DFT results

| Crystal | Symmetry | System | Theory | Remark | Cell volume per atom [A^3/atom] | experimental value |
|---|---|---|---|---|---|---|
| pyrite-type plumbic oxide | - | - | r2SCAN | - | 12.9 | PbO2 (P42/mnm): volume = 13.88 Å³/atom (diffraction) |
| Ba1 La2 Se3 | P-3m1 | - | PET-OMat-S (machine-learned potential) | - | 30.9 | - |
| ordered Ta0.25Nb0.75Mo | Pmm2 | - | PET-OMAD-S (machine-learned potential) | - | 16.7 | - |
| Hf4 Si4 Ta1 W3 | I-42m | -2.25% biaxial strain in the (001) plane | HSE06 | - | 16.4 | - |
| Mg1 S3 Zn2 | Pmn21 | - | PET-MAD-S 1.6 (machine-learned potential) | - | 20.6 | - |
| Al1 In1 Y1 Zr1 | P4mm | - | HSE06 | - | 22.7 | - |
| Ag1 Cu1 Mn2 O4 | P-6m2 | - | HSE03 | not the ground state | 12.1 | - |
| zinc-blende GaSb | F-43m | at 3 GPa | PBEsol | - | 27.1 | - |